Computed values

formula; space group; case; measured; method; remark; result
AcMgGeBr; R-3m; -; -; mBEEF; -; calculated band gap 1.26 eV
Mo3NbS2Se6; P3m1; -; -; r2SCAN+D3(BJ); without LO-TO splitting; maximum zone-center phonon frequency (no LO-TO splitting) 431 cm^-1
Al3InP2As2; P-4m2; [110] axis strained by +2%, remaining dimensions unchanged; -; DFT-PBEsol; -; "strain energy per atom 3.077 meV/atom; uniaxial stress σ (positive in tension) 2.180 GPa"
Sc2NbGaC; P4/mmm; -; -; DFT-HSE06; -; bulk elastic modulus 137 GPa
KCsO; R3m; -; -; DFT-PBEsol; -; lowest optical phonon frequency at Γ (imaginary shown as negative) 83.90 cm^-1
InGa5PBi5; Pmm2; -; -; DFT-PBEsol; "metallic, and in good metals electrons carry most of the heat; the lattice part leaves out scattering by electrons, so may be too high"; "lowest optical phonon frequency at Γ (imaginary shown as negative) 18.45 cm^-1; lattice thermal conductivity (κxx + κyy + κzz)/3 at 300 K 2.049 W/mK; isotopically pure lattice thermal conductivity κ_pure at 300 K, averaged over x, y and z 2.055 W/mK"
Ba4N2HI; R-3m; under uniaxial strain of +1.5% in the [0001] direction; -; DFT-r2SCAN; -; average lateral strain -0.326 %
half-Heusler FeTaSb; F-43m; -; band gap = 0.53 eV (room-temperature FTIR reflectance); r2SCAN+rVV10; -; calculated band gap 1.09 eV